Task: estimate the PBE result for InCuSe2(100) [Pmn21] (8.3 Å thick layer).
Answer: theoretical smallest direct gap 0.417 eV
In the lab, bulk InCuSe2 (chalcopyrite, I-42d) shows a band gap of 1.04 eV (300 K).

Q: What does PBEsol give for a thin (11-20)-oriented layer of HfSiC2 (≈10-Å-thick layer with the outermost Hf substituted by Ti, indices in the ordered crystal's lattice basis)?
A: The theoretical smallest direct gap is 0.810 eV.

Q: What does PBEsol give for VTaO5 [Pmn21]?
A: The theoretical smallest direct gap is 1.825 eV.

Q: What does r²SCAN give for a free-standing 2D crystal of 1T-HfS2 [P-3m1] (3 ML)?
A: The theoretical smallest direct gap is 2.297 eV.

Task: estimate the HSE06 result for a free-standing 2D crystal of BN [P-6m2] (4 ML).
Answer: theoretical smallest direct gap 5.854 eV
Experimentally, BN (hexagonal (layered), P63/mmc) has a smallest direct gap of 6.42 eV (film, 300 K, photocurrent excitation spectroscopy).

Q: What does SCAN give for MgGeO2 [Pnma]?
A: The theoretical smallest direct gap is 1.416 eV.

Task: estimate the PBEsol result for Al2PAs [Cm].
Answer: theoretical smallest direct gap 1.634 eV

Q: What does PBEsol give for monoclinic Ga2S3 [Cc]?
A: The theoretical smallest direct gap is 1.643 eV.
When it is measured, the band gap is 2.8 eV.

Task: estimate the PBE0@PBE result for GaInN2(010) [Pmc21] (5.8 Å thick layer).
Answer: theoretical smallest direct gap 2.507 eV
Experimentally, In0.5Ga0.5N (alloy, wurtzite, P63mc) has a band gap of 1.75 eV (film, 295 K, optical absorption).

Task: estimate the HSEsol result for GaInS2 [P-3m1].
Answer: theoretical smallest direct gap 1.822 eV

Task: estimate the HSE06@PBE result for the (10-10) surface of HgSe [P3221] (12.4 Å film).
Answer: theoretical smallest direct gap 2.132 eV
Experiment gives bulk HgSe (F-43m) a band gap of 0.0 eV (zero-gap material).

Q: What does vdW-DF give for PbSbAsO6 [P312]?
A: The theoretical smallest direct gap is 2.460 eV.

Task: estimate the HSE06@PBE result for Ge4Si(100) [C2/m] (11.5 Å film with H-terminated surfaces).
Answer: theoretical smallest direct gap 1.748 eV
In the lab, Si0.2Ge0.8 (hexagonal (lonsdaleite, 2H) random alloy, P63/mmc) shows a band gap of 0.57 eV (nanostructure, 4 K, photoluminescence).

Task: estimate the LDA result for wurtzite AlP(10-10) (10.0 Å thick layer).
Answer: theoretical smallest direct gap 1.934 eV
Experiment gives bulk AlP (cubic, F-43m) a smallest direct gap of 3.6 eV (4.2 K, at Γ point).

Q: What does vdW-DF-cx give for MgKSb(100) [P4/nmm] (14.5 Å thick layer)?
A: The theoretical smallest direct gap is 1.109 eV.

Task: estimate the PBEsol result for a (110) film of LiAlF4 (about 9 Å thick).
Answer: theoretical smallest direct gap 6.667 eV

Q: What does PBE0@PBE give for Al2InBP4 [P3m1]?
A: The theoretical smallest direct gap is 1.607 eV.

Q: What does HSE06 give for Li2ClBr(11-20) [P3m1] (4.0 Å thick layer)?
A: The theoretical smallest direct gap is 6.789 eV.

Task: estimate the HSE06@PBE result for C [Fd-3m].
Answer: theoretical smallest direct gap 6.906 eV
Measurements on it find a smallest direct gap of 7.5 eV (diamond, approximate).

Task: estimate the vdW-DF result for a free-standing 2D crystal of W2S3Se [Pm] (2 ML).
Answer: theoretical smallest direct gap 1.208 eV

Q: What does PBEsol give for the (001) surface of SnGeSi [C2/m] (16.0 Å film, hydrogen-capped)?
A: The theoretical smallest direct gap is 0.634 eV.

Task: estimate the r²SCAN result for Cd2PCl(11-20) [P3m1] (4.3 Å thick layer).
Answer: theoretical smallest direct gap 2.595 eV

Q: What does HSE06@PBE give for a free-standing 2D crystal of Sn2ZrS6 [C2/m] (1L nanosheet)?
A: The theoretical smallest direct gap is 2.428 eV.

Q: What does HSE06@PBE give for a free-standing 2D crystal of Hf2SSe3 [Pm] (3 ML)?
A: The theoretical smallest direct gap is 1.454 eV.
When bulk Hf2SSe3 (alloy, P-3m1) is measured, the band gap is 1.35 eV (300 K, optical absorption edge).

Q: What does LDA give for a free-standing 2D crystal of GaIn5Te2Se4 [Cm] (2 ML)?
A: The theoretical smallest direct gap is 0.773 eV.

Q: What does WC give for the (11-20) surface of Si3GeSn2 [P3m1] (8.2 Å film, hydrogen-capped)?
A: The theoretical smallest direct gap is 1.005 eV.

Task: estimate the HSE06 result for GeSc2Te4(100) [I-4m2] (5.8 Å thick layer).
Answer: theoretical smallest direct gap 1.756 eV

Q: What does vdW-DF-cx give for GaN(10-10) (8.3 Å thick layer)?
A: The theoretical smallest direct gap is 1.737 eV.
When bulk GaN (wurtzite, P63mc) is measured, the band gap is 3.4 eV (optical).

Task: estimate the HSE06@PBE result for the (100) surface of Mg3H2Cl4 [I4/mmm] (7.3 Å film).
Answer: theoretical smallest direct gap 5.680 eV

Q: What does HSE03 give for a thin (001)-oriented layer of ScN (approximately 14 Å thick, with In on the outermost Sc sites) (remark: doubtful: the step to a band edge, which was taken from another method's bands, may not hold here)?
A: The theoretical smallest direct gap is 1.068 eV.

Task: estimate the rev-vdW-DF2 result for GeSb2SeTe3 [R3m].
Answer: theoretical smallest direct gap 0.428 eV

Task: estimate the PBEsol result for Zn2MgO3(11-20) [P3m1] (9.7 Å thick layer).
Answer: theoretical smallest direct gap 1.653 eV
Experiment gives Zn2MgO3 (alloy, P63mc) a band gap of 3.99 eV (film, optical transmission).